First-principles data

CeVO4 (P21/c)
functional: r²SCAN
bulk modulus B: 100 GPa
measured: CeVO4 (zircon, I41/amd): bulk modulus 125 GPa (powder, 300 K, high-pressure synchrotron XRD)

tetragonal Ti3NbSe2 (P4mm)
functional: r²SCAN
bulk modulus B: 48 GPa

FeGa (Pnma)
functional: r²SCAN
bulk modulus B: 125 GPa

orthorhombic V2SiO4 (Imma)
functional: r²SCAN+U
bulk modulus B: 185 GPa

rhombohedral Mn3O2(SO4) (R3)
functional: r²SCAN+U
bulk modulus B: 46 GPa

tetragonal BaCoZnAs2 (I-4m2)
functional: GGA-PBEsol
bulk modulus B: 66 GPa

TaOI2Br (Cm)
functional: r²SCAN+rVV10
bulk modulus B: 25 GPa

tetragonal Nb2VO3 (P4/mmm)
functional: r²SCAN
bulk modulus B: 233 GPa

orthorhombic AlVBO4 (Imma)
functional: r²SCAN
bulk modulus B: 257 GPa

Zr9Ni9Al2Si7 (P-6m2)
functional: r²SCAN
bulk modulus B: 162 GPa

orthorhombic Hf2Mn4AuGa2C3 (Cmcm)
functional: r²SCAN
bulk modulus B: 108 GPa

monoclinic Rb3Y2(AsO4)3 (C2/c)
functional: r²SCAN
bulk modulus B: 76 GPa

cubic CsBH4 (cesium borohydride) (F-43m)
functional: r²SCAN
bulk modulus B: 12 GPa

Er4Mn3Ni13B4 (Amm2)
functional: r²SCAN
bulk modulus B: 159 GPa

tetragonal SrCr4N4 (I4/m)
functional: r²SCAN
bulk modulus B: 162 GPa

orthorhombic CaCl2 (Pnnm)
functional: r²SCAN
bulk modulus B: 24 GPa

tetragonal CaRuO4 (I41/amd)
functional: r²SCAN
bulk modulus B: 77 GPa

Hg3As4O12Br2 (P-1)
functional: r²SCAN+rVV10
bulk modulus B: 87 GPa

CoI2O8 (Ama2)
functional: r²SCAN+U
bulk modulus B: 59 GPa

rhombohedral Cu2FeAlO4 (R-3m)
functional: r²SCAN+U
bulk modulus B: 170 GPa

monoclinic Ba2Ag(PO4)2 (C2/m)
functional: r²SCAN
bulk modulus B: 62 GPa

rhombohedral Na2BaIn4Bi2Sb2 (R-3m)
functional: r²SCAN+rVV10
bulk modulus B: 33 GPa

orthorhombic CoO (cobalt(II) oxide) (Ama2)
functional: r²SCAN+U
bulk modulus B: 185 GPa
measured: CoO (rock salt, Fm-3m): bulk modulus 180.93 GPa (single crystal, 295 K, adiabatic, Hill average, ultrasonic pulse)

orthorhombic Cr2Se2S (Pna21)
functional: r²SCAN+rVV10
bulk modulus B: 97 GPa

cubic CoNi (Fd-3m)
functional: r²SCAN
bulk modulus B: 220 GPa

trigonal Na4Li2ZrTi3Te9 (P3m1)
functional: r²SCAN
bulk modulus B: 31 GPa

YV4O8 (P21/c)
functional: r²SCAN
bulk modulus B: 191 GPa

Ca2HfCrC2N2 (P63/mmc)
functional: r²SCAN
bulk modulus B: 161 GPa

Sb2F7 (P21/m)
functional: r²SCAN+rVV10
bulk modulus B: 26 GPa

monoclinic AuGeP (P21/c)
functional: r²SCAN+rVV10
bulk modulus B: 96 GPa

cubic ZrNbFe4 (F-43m)
functional: r²SCAN
bulk modulus B: 149 GPa

ferroelastic lead phosphate
functional: r²SCAN
bulk modulus B: 36 GPa
measured: Pb3(PO4)2 (trigonal high-pressure phase, R-3m): bulk modulus 43.93 GPa (298 K, fit to data at 1.8-6 GPa, extrapolated to zero pressure, compression)